- RbKCrO3 in Cmce: PBE+U V/N 18.9 A^3/atom
- NiFe in P-6m2: SevenNet-l3i5 (machine-learned potential) V/N 11.2 A^3/atom; vs lab value: NiFe (P4/mmm): volume 11.49 Å³/atom (diffraction)
- ZnGeAs2 in P-4m2: PBE V/N 23.5 A^3/atom; vs lab value: ZnGeAs2 (I-42d): volume 22.40 Å³/atom (diffraction)
- KNbSe3 in R3m: LDA V/N 25.4 A^3/atom
- In2AlSb3 in I-4m2: PBE V/N 34.3 A^3/atom
- rhombohedral Bi2Se3: PBE+D3(BJ) V/N 28.1 A^3/atom; vs lab value: volume 28.38 Å³/atom (diffraction)
- MgZn3O4 in Amm2: rigid-ion Morse (force field) V/N 12.3 A^3/atom
- Zn3Bi2 in Pn-3m, pressurized to 1.5 GPa: PW91 V/N 27.1 A^3/atom
- CdZnSi2O6 in R3, under uniaxial strain of +1.5% in the [1-100] direction: PBEsol V/N 9.8 A^3/atom
- K2ZnZrS4 in F-43m: SevenNet-0 (machine-learned potential) V/N 38.5 A^3/atom
- In4GaN3As2 in R3m, pressurized to 10 GPa: PBE (remark: doubtful: the cell's symmetry or starting geometry may have kept it from a lower structure) V/N 17.9 A^3/atom
- LiGaHf2O6 in Pmm2: PBEsol V/N 13.2 A^3/atom
- InAlPAs in P3m1, -1% isotropic strain within the (0001) plane: GFN1-xTB (tight binding) V/N 23.4 A^3/atom
- PbCdSSe in R3m: SevenNet-l3i5 (machine-learned potential) V/N 25.3 A^3/atom
- GeSiP2Cl2 in Pmm2: PBE+D3(BJ) V/N 23.6 A^3/atom
- Lu2RuFeSi2 in P-4m2: PET-OMat-S (machine-learned potential) V/N 17.7 A^3/atom
- MnFeNi2 in P4/mmm, -1% isotropic strain within the (001) plane: MACE-MPA-0 (machine-learned potential) V/N 11.4 A^3/atom
- Pb3Zr2SnO9 in Pm: MACE-MPA-0 (machine-learned potential) V/N 15.0 A^3/atom
- FeNiB2 in P21/m: PET-OMat-S (machine-learned potential) V/N 7.9 A^3/atom
- Pd2Ge in P63/mmc: PET-OMAD-S (machine-learned potential) V/N 14.6 A^3/atom
- Mg4S2TeSe in P-4m2: PET-OMat-S (machine-learned potential) V/N 26.6 A^3/atom
- LiAgCl2 in R-3m: SevenNet-0 (machine-learned potential) V/N 19.7 A^3/atom
- YSc2Al2N5 in R-3m: PET-MAD-S 1.6 (machine-learned potential) V/N 10.7 A^3/atom
- WP in I41md: LDA V/N 14.2 A^3/atom; vs lab value: WP (Pnma): volume 14.39 Å³/atom (diffraction)